Simulation summary

* (0 1 0) Y<sub>6</sub>CSe<sub>3</sub>S<sub>2</sub> surface (C2/m), 17.4 Å thick film: optB86b-vdW density of states within about 0.2 eV of the Fermi level 0.534 states/eV per atom
* (1 1 0) ordered Hf<sub>0.5</sub>Zr<sub>0.5</sub>Ga surface (I4<sub>1</sub>md), 5.4 Å thick film: DFT-PBEsol mean distance to the nearest neighbour 2.613 Å, distance between the film's outermost nuclei 3.636 Å, shortest distance between two atoms 2.459 Å
* (1 1 0) HfTi<sub>2</sub>AlN surface (Cmcm), 11.9 Å thick film: DFT-HSE06 density of states within about 0.2 eV of the Fermi level 0.523 states/eV per atom
* YRh<sub>4</sub>Si<sub>2</sub> (P4<sub>2</sub>/mnm), As<sub>Si</sub> center, on 1 of 8 sublattice sites: DFT-r2SCAN lattice constant a 7.608 Å, lattice constant c 3.742 Å, mean distance from the doped site to its 6 nearest neighbours 2.475 Å, change in volume per atom 0.608 %
* (1 0 0) Y<sub>2</sub>Sb surface (P4/nmm), 8.8 Å thick film: HISS+SOC work function 3.23 eV
* AgAlGeSe<sub>4</sub> (I-4), Ag<sub>Ge</sub><sup>0</sup> center, supercell size: 35 atoms: ωB97X (remark: doubtful: a hybrid seldom loses a moment, so this one has probably kept a false state from its start) calculated widest gap near the Fermi level 2.920 eV, calculated gap between filled and empty levels 0.000 eV, net spin moment of the cell 0.000 μB, largest spin moment on one atom 0.000 μB [experiment: undoped AgAlGeSe4 (phase not stated): optical gap 2.02 eV (298 K)]
* BaPt<sub>4</sub>Si<sub>4</sub>, (100)-oriented slab, slab thickness of about 13 Å, indexed in the ordered cell, Pt atoms nearest the surface replaced with Pd: DFT-PBEsol mean distance to the nearest neighbour 2.486 Å, height between the outermost atoms 11.35 Å, distance from a replaced site to the nearest atom of the rest of the film 2.329 Å
* CrPt<sub>4</sub>PdP (P4/mmm), V<sub>Pd</sub><sup>0</sup> center, 28-site supercell, all Δμ = 0 relative to the elemental phases: DFT-PBEsol defect formation energy 1.69 eV
* RhTeBr (P21/m), sheet, 1 layer: EV93 electron affinity 4.84 eV
* Pt6Ni5P (Immm): PBEsol+DMFT largest lasting moment of a d shell in the paramagnet 0.484 μB, largest instantaneous moment of a d shell 1.057 μB, mass enhancement of the quasiparticles 2.028
* ordered Ge<sub>3.5</sub>Si<sub>1.5</sub>C<sub>2</sub> (Cm), V<sub>Ge</sub><sup>0</sup> center (site 5 of 7), supercell size: 42 atoms: DFT-r2SCAN mean outward shift of the defect site's first shell of neighbours -0.354 Å, largest shift of a host atom 0.420 Å
* Zn<sub>3</sub>Ta<sub>2</sub>O<sub>8</sub> (C2/c), Hg<sub>Zn</sub> center (site 2 of 2), on 1 of 6 sublattice sites: PBE0 calculated widest gap near the Fermi level 5.306 eV, calculated gap between filled and empty levels 5.306 eV [experiment: undoped Zn3Ta2O8 (C2/c): band gap 4.5 eV (powder, UV-Vis diffuse reflectance)]
* ScGa<sub>2</sub>AlO<sub>6</sub> (C2/c): DFT-PBEsol energy of formation -2.63 eV per atom
* (0 0 1) CoCu<sub>2</sub> surface (P2/m), 12.3 Å thick film: HSEsol calculated band gap 0.00 eV
* Cd2HgZnSe4 (Amm2), Sb substituting for Cd, 1 in 8: DFT-HSE06 (remark: doubtful: it includes the strain energy of another functional's geometry) substitution energy 2.87 eV
* MgZrIrAl (F-43m): DFT-PBEsol mean electron mass 1.21 electron masses